DFT results

tantalum chromium carbide Ta4CrC5 [R-3m], -1.5% equibiaxial strain in (10-10) | DFT-PBEsol | theoretical band gap Eg 0.00 eV
gallium aluminum nitride Ga2AlN3 [Cm] | HSE06@PBE | theoretical band gap Eg 3.90 eV [measured: Ga2AlN3 (alloy, P63mc): band gap 4.09 eV (film, photoluminescence peak)]
VMo2TaC4 [R3m], -4.5% biaxial strain in the (10-10) plane, other dimensions held | PET-OMAD-S (machine-learned potential) | strain energy Es 101.6 meV/atom | ⟨σ∥⟩ (tension positive) -40.15 GPa
barium yttrium copper oxide Ba2YCu3O8 [P4/mmm], -1% equibiaxial strain in (001) | SevenNet-l3i5 (machine-learned potential) | strain energy Es 2.231 meV/atom | ⟨σ∥⟩ (tension positive) -2.814 GPa
Ta2Zr4CN5 [P3m1], in the Ta2Mo4CN5 lattice | DFT-r2SCAN | DOS within ~0.4 eV of EF 0.408 states/eV per atom
calcium gallium selenide CaGa2Se4 [I-4] | DFT (LDA) (remark: without LO-TO splitting) | top zone-centre optical mode 268 cm^-1
GeBi2SeTe3, sheet | HSE06@PBE (remark: doubtful: the step to a band edge, which was taken from another method's bands, may not hold here) | theoretical band gap Eg 0.60 eV
NbSeF2 [P4/mmm] | SevenNet-l3i5 (machine-learned potential) (remark: without LO-TO splitting) | top zone-centre optical mode 474 cm^-1
GaVS2Se2 [P-4m2], -1.5% equibiaxial strain in (001) | PBE+D3(BJ) | DOS within ~0.2 eV of EF 0.479 states/eV per atom | degree of spin polarisation around EF 63.06 % | maximum spin magnetic moment on a single atom 1.043 μB | strain energy Es 2.694 meV/atom | ⟨σ∥⟩ (tension positive) -1.094 GPa
K2Sb2HfS6 [P-3] | HSEsol | theoretical band gap Eg 2.47 eV
In4B4As3Sb5 [Pmm2], +1.5% [100] uniaxial strain | DFT-r2SCAN | lattice constant a 4.027 angstrom | cell parameter along the b axis 3.967 angstrom | c-axis length 24.02 angstrom | theoretical density 5.782 g cm⁻³ | nearest-neighbor distance averaged over all atoms 2.400 angstrom | shortest Sb nearest-neighbour distance 2.338 angstrom
hafnium cobalt nickel silicide HfCoNiSi2 [I-4m2] | DFT-r2SCAN | lattice constant a 3.688 angstrom | c-axis length 9.675 angstrom | theoretical density 8.892 g cm⁻³ | nearest-neighbor distance averaged over all atoms 2.361 angstrom | shortest Si nearest-neighbour distance 2.239 angstrom | longest Si bond length in the first coordination shell 2.298 angstrom
Pb2TeS [P4/mmm] | DFT-PBEsol (remark: without LO-TO splitting) | top zone-centre optical mode 96 cm^-1
Ge [Ia-3] | WC | DOS within ~0.2 eV of EF 0.200 states/eV per atom
Ge8S3Se4Te [Pm], applied [001]–[010] shear of +4.5% | PBE0@PBE | theoretical band gap Eg 1.65 eV
InAl2As3 [Cmc21] | HSE06@PBE | theoretical direct band gap 1.693 eV
wurtzite InSb, -0.5% equibiaxial strain in (11-20) | MACE-MPA-0 (machine-learned potential) (remark: without LO-TO splitting) | top zone-centre optical mode 175 cm^-1 [measured: unstrained InSb (zincblende, F-43m): highest zone-centre phonon 179.6 cm⁻¹ (300 K, polarized micro-Raman)]
Y4PTe3 [Pm-3m] | PET-MAD-S 1.6 (machine-learned potential) | lowest ω_opt(Γ) (< 0 if imaginary) -44.83 cm^-1
cubic perovskite SrCoO3 [Pm-3m], -1.6% biaxial strain in the (001) plane | DFT-HSE06 | maximum spin magnetic moment on a single atom 2.026 μB [measured: unstrained SrCoO3 (cubic perovskite, Pm-3m): ordered moment 2.1 μB (polycrystal, for Co, electrochemical synthesis)]
barium scandium niobium oxide Ba2ScNbO6 [P4/mmm], +3% strain along [110], no Poisson relaxation | DFT-r2SCAN (remark: doubtful) | electron band mass 0.49 m_e
TiNbN2 [Imma], on the lattice of ZrNbN2 | DFT-r2SCAN | nearest-neighbor distance averaged over all atoms 2.230 angstrom | mean distance d_avg of the 6 nearest atoms from the Ti site 2.231 angstrom
In2Ga3Sb5 [I-4m2], +2.4% biaxial strain in the (001) plane | PET-OMat-S+D3(BJ) (machine-learned potential) | strain energy Es 6.166 meV/atom | ⟨σ∥⟩ (tension positive) 1.311 GPa
hafnium titanium carbide Hf2TiC3 [P-3m1], -0.75% equibiaxial strain in (0001) | PET-OMAD-S (machine-learned potential) | V/N 11.4 Å³/atom
aluminum bismuth iron oxide AlBiFe2O6 [R3] | DFT-PBEsol | total magnetic moment per atom 0.00 μB/atom
AsCoO2S [Pmm2], at 4.5 GPa | rev-vdW-DF2 | maximum spin magnetic moment on a single atom 1.555 μB
CoCu3Al3 intermetallic [R3m], -1.2% equibiaxial strain in (0001) | MACE-MPA-0 (machine-learned potential) | V/N 12.7 Å³/atom
tungsten molybdenum silicide W2MoSi6 [C222], +1.2% equibiaxial strain in (100) | PET-OMat-S (machine-learned potential) | strain energy Es 5.525 meV/atom | ⟨σ∥⟩ (tension positive) 5.220 GPa
cadmium tin oxide CdSnO2 [P4mm] | HSEsol | theoretical band gap Eg 1.16 eV
SnGeO4 [Cmmm], -3% [001] uniaxial strain | rigid-ion Morse (force field) | V/N 10.5 Å³/atom
vanadium niobium carbide VNbC2 [P-6m2] | MACE-MPA-0 (machine-learned potential) | single-crystal elastic constant C44 95.18 GPa | ν (Hill average) 0.380
In2Ga2SSe3 [P3m1], +1% [1-100] uniaxial strain | PBE+D4 | theoretical direct band gap 0.326 eV
Pb [Im-3m] | DFT-PBE | DOS within ~0.2 eV of EF 0.614 states/eV per atom | average Fermi velocity 12.57 10⁵ m/s